DFT results

[a search for hops corrected in HSE06 (with a learned potential, which alone relaxed some or all structures)] Y2Tc2O7 [Fd-3m], ion: Cu, by: interstitial, directions: 1 (remark: here with no correction for the supercell's size): Em (Cu_i, lowest-barrier path, HSE06) = 1.55 eV
[r²SCAN] Zr4Mn3Fe3Ni2 [C2/m]: shear modulus μ = 82 GPa, Young's modulus (Y) = 203 GPa
[RPBE] (100) HoNi4In surface [F-43m, no. 216]: RPBE ΔE_ads(*N) = -0.10 eV
[r2SCAN+rVV10] Rb4AsCl3 [P2_1, no. 4]: ΔEf = -1.83 eV atom⁻¹
[r²SCAN] (011) CrVO4-type VPO4 surface, on: cation (remark: with the H2O split): energy change upon H2O adsorption on a metal or metalloid ion = -1.92 eV, adsorption energy difference (H2O minus NH3) at a metal or metalloid cation site = -0.28 eV
[r²SCAN] Mg2Al4C4H [P3m1], no spin: ΔEf = -0.05 eV atom⁻¹
[GGA-PBEsol] normal spinel Mg2TiO4 [Fd-3m, no. 227]: ΔEf = -2.95 eV atom⁻¹ [experimental value: formation enthalpy = -2164 kJ/mol (298 K)]
[r²SCAN] Mn2Fe3Si5 [P4/mnc] (remark: the magnetic order is undecided): net magnetization = 0.10 μB/atom
[r2SCAN, against HSE06's band edges] Rh2Ge3Te3 [R-3], interstitial H: donor depth below Ec = 0.51 eV, acceptor transition level relative to the valence band maximum = 0.21 eV, trap depth of the deepest defect level, relative to the nearest band edge = 0.21 eV, formation energy of H_i⁺ at the VBM relative to H2 gas = 1.07 eV
[r²SCAN] Ca4La5Ge10 [Cmmm, no. 65]: calculated density = 5.39 g cm⁻³, energy above the convex hull of competing phases = 42 meV per atom, E_coh = 4.34 eV atom⁻¹, DOS at EF = 0.50 per eV per atom
[r²SCAN] FeB2 [Pmmn]: atomic volume = 7.6 Å^3/atom [experimental value: FeB2 (P6/mmm): volume = 8.12 Å³/atom (diffraction)]
[r2SCANh] BaMnO2 [P3_121, no. 152]: ΔEf = -2.46 eV atom⁻¹
[HSE] Mg4InPTe4 [Imm2, no. 44]: ΔEf = -0.86 eV atom⁻¹
[r²SCAN] (11-20) 2H-CuInO2 surface [P6_3/mmc, no. 194]: surface formation energy = 1.06 J/m^2
[r²SCAN] Dy(IO3)3 [P2_1/c, no. 14]: calculated density = 5.78 g cm⁻³, energy above the convex hull of competing phases = -73 meV per atom [experimental value: Dy(IO3)3 (phase not stated): density = 5.86 g/cm³ (calculated X-ray density)]
[r²SCAN] AlZr3Ti5WO20 [P-1, no. 2]: shear modulus μ = 87 GPa, Young's modulus (Y) = 227 GPa
[r²SCAN] Ca10As2S7 [C2/m]: ΔEf = -2.15 eV atom⁻¹
[r2SCAN+rVV10] KSr2Ta4Ru8Sn4 [P4/mmm, no. 123]: calculated density = 9.01 g cm⁻³, energy above the convex hull of competing phases = 44 meV per atom, E_coh = 5.97 eV atom⁻¹, DOS at EF = 0.29 per eV per atom
[r2SCAN+rVV10] SnSiS3 [P1, no. 1]: atomic volume = 25.3 Å^3/atom
[r2SCAN+rVV10] Sc4TeSe2 [Cmcm]: bulk modulus B = 82 GPa
[r2SCAN+U] CrVO4 [Imma]: calculated density = 4.57 g cm⁻³, energy above the convex hull of competing phases = 41 meV per atom
[r2SCAN+rVV10] RbLaTi2O6 [Pm-3m]: ΔEf = -3.36 eV atom⁻¹
[r²SCAN] BaCN2 [R-3m, no. 166]: calculated density = 3.60 g cm⁻³, energy above the convex hull of competing phases = 10 meV per atom, E_coh = 5.74 eV atom⁻¹ [experimental value: BaCN2 (orthorhombic, Pn21a or Pnma): density = 3.11 g/cm³ (single crystal, X-ray density, X-ray diffraction)]
[r²SCAN] SrMgHf2O6 [P4_2/nmc, no. 137]: calculated density = 7.54 g cm⁻³, E_coh = 6.83 eV atom⁻¹